Simulation summary

| crystal | symmetry | system | method | result | lab value |
|---|---|---|---|---|---|
| orthorhombic platinum silicide | - | - | GGA-PBE | lattice constant a 5.649 Å; lattice constant b 3.637 Å; lattice constant c 5.984 Å | a = 5.577, b = 3.587, c = 5.916 Å (diffraction, on the paper's own axes) |
| rock-salt silver chloride | Fm3̄m | Hg at the Ag position, 6.25% Hg | r²SCAN | theoretical widest gap near the Fermi level 0.569 eV; theoretical gap between filled and empty levels 0.000 eV | undoped AgCl (Fm-3m): band gap 3.2 eV (indirect) |